Computed values

r²SCAN+rVV10 run on ZnInAsSe3 in Pmn21, (120) surface finished: surface formation energy = 0.42 J/m^2
r²SCAN+U run on W2SiO6 in P2_1/c finished: maximum magnetic moment on an individual atom = 0.88 μ_B, μ_0M = 0.00 T, energy of the lowest non-ferromagnetic order relative to the ferromagnetic state = -14 meV per magnetic atom
r²SCAN+rVV10 run on LaVO4 (lanthanum orthovanadate) in I4_1/a, (001) face finished: surface formation energy = 0.90 J/m^2
r²SCAN+rVV10 run on (001) CsIr2Si2 surface in I4/mmm finished: surface formation energy = 0.50 J/m^2
r2SCAN run on Sc2Fe3Co in P63/mmc finished: enthalpy of formation = -0.23 eV atom⁻¹
r²SCAN+U run on Ge7V3O20 in Cmmm finished: ΔE vs. competing phases = 1 meV per atom
r²SCAN+rVV10 run on KCu3Ge4Si3S12 in P-43n finished: shear modulus μ = 23 GPa, Young's modulus = 58 GPa
HSE06 run on Lu2ZnSe4 in Pnma finished: calculated electronic band gap = 2.67 eV
r²SCAN+U+rVV10 run on VWO5 in P4/n finished: maximum magnetic moment on an individual atom = 0.69 μ_B, μ_0M = 0.00 T, energy of the lowest non-ferromagnetic order relative to the ferromagnetic state = -5 meV per magnetic atom
r2SCAN run on La(SeO3)F in P2_1/c finished: shear modulus μ = 26 GPa, Young's modulus = 69 GPa
r2SCAN run on LiAsTeO6 in P4_2nm finished: volume = 9.8 Å³/atom
r²SCAN+rVV10 run on Ba2Bi2O5 in P2_1/c finished: volume = 18.3 Å³/atom
r²SCAN+rVV10 run on PbZn(BO3)2 in P2/c finished: volume = 10.2 Å³/atom
r2SCAN run on (102) MgCd2MnTe4 surface in I-4 finished: surface formation energy = 0.33 J/m^2
r2SCAN run on NbO(PO4) (niobyl phosphate) in P2_1/c, (100) face finished: VBM depth below vacuum = 9.10 eV
r2SCAN run on GaIr2O6 in P321 finished: enthalpy of formation = -1.14 eV atom⁻¹
r²SCAN+U run on HgMoO4 (mercuric molybdate) in P-1 finished: density = 7.29 g/cc, ΔE vs. competing phases = 34 meV per atom
r2SCAN run on KGeTaO5 in P-1, element: O, face: (1 2 1) finished: O vacancy formation energy E_vac at the surface = 2.23 eV
r2SCAN run on ZnGa26N27 in F-43m, neutral N-site vacancy finished: net moment change per monovacancy (ΔM_vac) = 0.00 μ_B
r²SCANh run on thoreaulite (SnTa2O6) finished: volume = 13.1 Å³/atom; vs measured: SnTa2O6 (Cc): volume 12.85 Å³/atom (diffraction)
r²SCAN+rVV10 run on CsMgSiTe3 in Pbcn finished: density = 4.25 g/cc, ΔE vs. competing phases = -11 meV per atom, cohesive energy per atom = 3.30 eV atom⁻¹
r2SCAN run on TlGe23Si11O68(AsO4) in P1 finished: density = 3.48 g/cc, ΔE vs. competing phases = 90 meV per atom, cohesive energy per atom = 5.30 eV atom⁻¹
r2SCAN run on Hf6TiN8 in P-1 finished: maximum magnetic moment on an individual atom = 0.40 μ_B, μ_0M = 0.00 T, absolute value of the spin polarization at E_F = 0.00 %, energy of the lowest non-ferromagnetic order relative to the ferromagnetic state = -12 meV per magnetic atom
PBEsol run on LaB2C2 in P4/mbm finished: shear modulus μ = 122 GPa, Young's modulus = 296 GPa
PBEsol run on VNi12Si3 in Im-3m finished: shear modulus μ = 114 GPa, Young's modulus = 295 GPa
RPA, on RPBE's structures run on (001) ZrNbGa4 surface in C2/m, sites: 2 finished: adsorption energy of CO in the random phase approximation = -1.22 eV
r2SCAN run on Ni2AlSi in Fm-3m, (211) surface, no spin finished: work function = 4.67 eV
r2SCAN run on AgBe4VO7 in P6_3mc finished: density = 4.72 g/cc, ΔE vs. competing phases = 88 meV per atom, cohesive energy per atom = 5.74 eV atom⁻¹
HSE06 (on a learned potential's structures, which DFT didn't relax again where its forces were small, with any size correction from that potential's own relaxations, and in HSE06's lattice) run on LaYSi2B2O10 in Pc, ion: Cu, by: interstitial, directions: 1 finished: HSE06 migration barrier of interstitial Cu along the lowest-energy path = 3.19 eV
r²SCAN+rVV10 run on RbWO3 in P63/mmc finished: shear modulus μ = 58 GPa, Young's modulus = 148 GPa
HSE06 run on SrMn3InAl7Te16 in P1 finished: density = 4.57 g/cc, ΔE vs. competing phases = 61 meV per atom
r2SCAN run on (100) ordered Mg0.5Zn0.5As2 surface in F222 finished: surface formation energy = 0.58 J/m^2